Calculated properties

With GFN1-xTB (tight binding), we obtain for In₄PN₃ in #215 (remark: without LO-TO splitting) a highest-frequency Γ mode without LO–TO splitting of 405 cm^-1.

With DFT (PBEsol), we obtain for TlAlPAs in #156 (remark: without LO-TO splitting) a highest-frequency Γ mode without LO–TO splitting of 402 cm^-1.

Calculations on YTaO4 in P-4m2 with SevenNet-0 (machine-learned potential) (remark: without LO-TO splitting) yield a highest-frequency Γ mode without LO–TO splitting of 673 cm^-1. Measurements on YTaO4 (M fergusonite (monoclinic)) find a highest zone-centre phonon of 825 cm⁻¹ (Raman-active modes only, Raman spectroscopy).

With revPBE, we obtain for Na2YAuF6 in Fm-3m (remark: without LO-TO splitting) a highest-frequency Γ mode without LO–TO splitting of 518 cm^-1.

Calculations on LaB₆ (lanthanum hexaboride) in #221 (lattice fixed to that of SrB₆) with DFT (PBEsol) (remark: without LO-TO splitting) yield a highest-frequency Γ mode without LO–TO splitting of 1232 cm^-1. Experiment gives unstrained LaB6 (Pm-3m) a highest zone-centre phonon of 1256 cm⁻¹ (single crystal, A1g mode, highest of the Raman-active modes, Raman scattering).

With DFT (PBE), we obtain for BaSrTi₂O₆ (BST50) in #123 (remark: without LO-TO splitting) a highest-frequency Γ mode without LO–TO splitting of 683 cm^-1.

With DFT (PBE), we obtain for Ga₂AlAs₃ in #44 (remark: without LO-TO splitting) a highest-frequency Γ mode without LO–TO splitting of 346 cm^-1.

Calculations on Cu3Mn3AsSb2 in P3m1 with SevenNet-0 (machine-learned potential) (remark: without LO-TO splitting) yield a highest-frequency Γ mode without LO–TO splitting of 210 cm^-1.

With MACE-MPA-0 (machine-learned potential), we obtain for Cu₂ZnSnO₄ in #164 (remark: without LO-TO splitting) a highest-frequency Γ mode without LO–TO splitting of 658 cm^-1.

Calculations on an ultrathin sheet of MgPbO₂ with DFT-LDA (remark: doubtful; without LO-TO splitting) yield a highest-frequency Γ mode without LO–TO splitting of 601 cm^-1.

Calculations on zinc-blende ZnS (under an applied pressure of 6 GPa) with DFT (PBEsol) (remark: without LO-TO splitting) yield a highest-frequency Γ mode without LO–TO splitting of 313 cm^-1. In the lab, ZnS (F-43m) at ambient pressure shows a highest zone-centre phonon of 278 cm⁻¹ (at 16 K, by Raman scattering).

With DFT-LDA, we obtain for Ga2AsSb in P3m1 (on the lattice of In2AsSb) (remark: without LO-TO splitting) a highest-frequency Γ mode without LO–TO splitting of 195 cm^-1.

Calculations on KMgLaMoO6 in F-43m with PET-OMAD-S+D3(BJ) (machine-learned potential) (remark: without LO-TO splitting) yield a highest-frequency Γ mode without LO–TO splitting of 841 cm^-1.

With SevenNet-0 (machine-learned potential), we obtain for SnSi₃Ge₄ in #121 (applied [001]–[110] shear of +3.6%) (remark: without LO-TO splitting) a highest-frequency Γ mode without LO–TO splitting of 336 cm^-1.

Calculations on CaGa2Sb2 in R-3m with PET-MAD-S 1.6 (machine-learned potential) (remark: without LO-TO splitting) yield a highest-frequency Γ mode without LO–TO splitting of 255 cm^-1.

Calculations on beta-Bi₂Pd (uniaxial strain ∥ [110]: -2.4%) with DFT-LDA (remark: without LO-TO splitting) yield a highest-frequency Γ mode without LO–TO splitting of 112 cm^-1.